Compound  Symmetry  Functional  Result  observed
FeB-type lanthanum monosilicide  Pnma  DFT (PBEsol)  a-axis lattice constant 8.351 Å; b-axis length 3.962 Å; c-axis lattice parameter 5.987 Å  a = 8.38, b = 3.99, c = 6.02 Å (diffraction, on the paper's own axes)
zinc-blende SiGe  -  DFT (PBE)  a-axis lattice constant 5.597 Å; mass per unit volume 3.815 g cm⁻³; average nearest-neighbor distance 2.424 Å; shortest distance between non-H atoms 2.424 Å  -